{"compound": "Hf4CN", "space_group": "#13", "method": "LAK", "theoretical energy band gap [eV]": 0.00}
{"compound": "HfZrSn2S8", "space_group": "#156", "system": "+1.6% (0001) biaxial strain, out-of-plane dimension fixed", "method": "PBE+D3(BJ)", "conduction-band effective mass [mₑ]": 0.66}
{"compound": "TiV", "space_group": "Pm-3m", "method": "MEAM (force field)", "average volume per atom [Å3/atom]": 16.3}
{"compound": "Mg2MnP2O8", "space_group": "#14", "method": "PBE+U", "average volume per atom [Å3/atom]": 13.2, "measured": "volume = 12.46 Å³/atom (diffraction)"}
{"compound": "Sr2SeSO2", "space_group": "Cc", "system": "+1% biaxial strain in the (001) plane", "method": "DFT (PBEsol)", "average volume per atom [Å3/atom]": 21.1}
{"compound": "SiGe", "space_group": "#187", "system": "-1.5% (10-10) biaxial strain, out-of-plane dimension fixed", "method": "Tersoff (force field)", "remark": "without LO-TO splitting", "top zone-centre optical mode [cm^-1]": 526, "measured": "Si0.5Ge0.5 (diamond-type random alloy, Fd-3m): highest zone-centre phonon = 490 cm⁻¹ (film, 300 K, Raman scattering)"}
{"compound": "LuFe2O4", "space_group": "#12", "system": "(001) in-plane biaxial strain of +2%", "method": "DFT (PBE)", "remark": "doubtful", "ΔE vs. the undeformed cell [meV atom⁻¹]": 5.766}
{"compound": "YGa2Al2N5", "space_group": "#8", "method": "DFT (PBE)", "theoretical lowest direct bandgap [eV]": 1.901}